TiAl₂BaO₆ in R32, #155 / LDA+U / calculated lowest direct bandgap: 1.702 eV
BiMgK in P4/nmm, #129 / SevenNet-0 (machine-learned potential) / enthalpy of formation: -0.48 eV per atom
marcasite-type ruthenium ditelluride in Pnnm, #58 / GGA-PBE / longest Te–neighbour distance in the first coordination sphere: 2.938 Å
PbTiSr₂O₆ in P4/mmm, #123 / r²SCAN / calculated lowest direct bandgap: 1.231 eV
B5N3P2 in R3m / GFN1-xTB (tight binding) / calculated VBM–CBM gap: 1.16 eV
B2 iron monoaluminide / LDA / electronic density of states near the Fermi level (within about 0.2 eV): 1.064 states/eV per atom / mean Fermi velocity ⟨vF⟩: 3.220 10⁵ m/s / spin polarization P close to the Fermi level: -74.96 % / largest atomic spin magnetic moment: 0.805 μB; vs lab value: ordered moment 0 μB (for Fe)
V4Ni4PbSi3 in P-43m / GGA-PBE / electronic density of states near the Fermi level (within about 0.4 eV): 0.902 states/eV per atom / spin polarization P close to the Fermi level: 76.65 % / largest atomic spin magnetic moment: 1.288 μB
ordered Ga₀.₂₅Al₀.₇₅Te in I-42m, #121 / GGA-PBEsol / unit-cell edge length a: 7.922 Å / unit-cell edge length c: 6.564 Å / ρ: 5.329 g/cm3 / mean nearest-neighbour (NN) spacing: 2.808 Å
CoFeCaSb₂ in I-4m2, #119 / PET-OMat-S (machine-learned potential) (remark: not the ground state) / elastic stiffness coefficient c44: 31.41 GPa
ordered AlP₀.₅Sb₀.₅ in P-4m2, #115 / MACE-MPA-0 (machine-learned potential) / elastic stiffness coefficient c44: 44.76 GPa / Voigt-Reuss-Hill Poisson ratio ν_VRH: 0.294 / Vickers hardness HV from an empirical formula: 5.202 GPa / longitudinal sound speed in the polycrystalline material: 5.832 km s⁻¹ / transverse elastic wave velocity in the polycrystal: 3.152 km s⁻¹ / Debye temperature derived from elastic moduli: 359.4 K
Sn3S5Se in P3m1, at 1.5 GPa / r2SCAN+rVV10 / atomic volume: 22.5 Å³/atom
TiRuO3 in R3c, at 7.5 GPa / GGA-PBEsol (remark: doubtful: the gap is so narrow that the bands may be inverted) / effective mass of electrons: 0.77 m_e